Simulation summary

We ran PBE+D3(BJ) on trigonal Cd₂SSe (P3m1) and found that its volume per atom is 26.7 Å³ per atom.

When orthorhombic InAl₂As₃ (Imm2) is calculated with PBEsol (remark: without LO-TO splitting), the top zone-centre optical mode is 351 cm⁻¹.

When GaAlP2 (Cm) (Cm order with 50% unlike pairs) is calculated with PBEsol, the relative energy vs. the Cm ordering with 44% heteroatomic pairs is 0.333 meV per atom.

When hexagonal Y₂O₃ (P6/mmm) (P6̄2m starting geometry) is calculated with PBE, the energy per atom referenced to the P3̄m1 structure is 139.2 meV per atom.

We ran WC on a sheet of HfSn2S5Se (+1.2% biaxial strain in its plane) and found that its calculated E_gap is 0.49 eV.

When trigonal CdCu₃S₂Se₂ (P3m1) is calculated with PBEsol, the mean density of states in a window of roughly ±0.2 eV centred on E_F is 0.679 states/eV per atom.

When Fe3Co2Ni (P2/m) (+1% biaxial strain in the (100) plane) is calculated with LDA, the mean density of states in a window of roughly ±0.4 eV centred on E_F is 0.980 states/eV per atom, the spin polarisation in the vicinity of the Fermi level is -64.21 % and the maximum site-projected spin moment is 2.727 μB.

We ran PBE+D3(BJ) on trigonal WNbS₃Te (P3m1) (+1.6% isotropic strain within the (0001) plane) and found that its mean density of states in a window of roughly ±0.2 eV centred on E_F is 0.866 states/eV per atom, its elastic strain energy is 2.556 meV per atom and its average of the two in-plane principal stresses (tension taken as positive) is 0.434 GPa.

When LiBiPCl (Pmn21) is calculated with PBEsol, the bulk modulus B_0 is 30 GPa.

When theta-Al₂O₃ (C2/m) (uniaxial [010] strain of -1.6%) is calculated with PET-OMat-S (machine-learned potential), the volume per atom is 9.6 Å³ per atom. Experimentally, unstrained Al2O3 (C2/m) has a volume of 9.37 Å³/atom (diffraction).

We ran PBEsol on W2CoB2 (Immm) (-0.5% uniaxial strain along [100]) and found that its mean density of states in a window of roughly ±0.2 eV centred on E_F is 0.476 states/eV per atom, its elastic strain energy is 0.379 meV per atom and its uniaxial stress (tension positive) is -2.192 GPa.

We ran mBJ on GaAl7N8 (Cm) and found that its calculated E_gap is 4.96 eV.

When rhombohedral Ga₆AlP₇ (R3m) (uniaxial [112̄0] strain of +3%) is calculated with PBE (remark: doubtful), the CBM effective mass is 0.33 mₑ.

When hexagonal TiMo₂N₃ (P6̄m2) is calculated with PBE (remark: doubtful: it includes the strain energy of another functional's geometry), the formation energy is -0.76 eV atom⁻¹.

When ScAl3N4 (Pm-3m) is calculated with PBEsol, the CBM effective mass is 0.38 mₑ.

We ran SCAN on orthorhombic SnGeO₄ (Cmmm) and found that its calculated smallest valence-to-conduction band gap at the same k-point is 1.150 eV.